orthorhombic ordered Hf0.5Zr0.5O2 (Pmmn, orthorhombic), (001) in-plane biaxial strain of -1.6% | GGA-PBE | theoretical smallest direct gap 4.319 eV
A-type gadolinium oxide | GGA-PBE | bulk modulus 133 GPa; vs measured: Gd2O3 (cubic C-type, Ia-3): bulk modulus 188 GPa (pressure derivative fixed at 4)
In2AlNSb2 (P3m1) | MACE-MPA-0 (machine-learned potential) | bulk modulus 51 GPa
rhombohedral Zr3Si3N8 (R3, rhombohedral) | r²SCAN | density 4.712 g/cm³ | mean distance to the nearest neighbour 1.802 Å | lattice constant a 9.242 Å | lattice constant c 6.717 Å | mean distance from the Zr site to its 4 nearest neighbours 2.103 Å
monoclinic AlInCu2O4 (C2/m, monoclinic), [010] axis strained by +1.6%, remaining dimensions unchanged | LDA | mean electron effective mass 0.53 m_e
orthorhombic Hf2MgO5 (Cmcm, orthorhombic), P = 2.5 GPa | HSE06@PBE | theoretical band gap 6.6 eV
ZrNbO4 (P21) | LDA (remark: doubtful) | density of states within about 0.4 eV of the Fermi level 0.401 states/eV per atom
Ge2SSe (Amm2) | LDA (remark: doubtful: the gap is so narrow that the bands may be crossed or inverted) | theoretical band gap 0.0 eV; vs measured: Ge2SSe (alloy, Pnma): band gap 1.28 eV (optical absorption)
orthorhombic NiPtPdMn (Pmmm, orthorhombic) | MACE-MPA-0 (machine-learned potential) | volume 14 Å³/atom
tetragonal strontium zirconate | optB86b-vdW | theoretical smallest direct gap 3.727 eV
trigonal ordered Sn0.5Si0.5O2 (P-3m1, trigonal) | GGA-PBEsol | mean electron effective mass 0.45 m_e
monoclinic MnFe4O8 (C2/m, monoclinic) | PBE+U | formation energy -1.5 eV/atom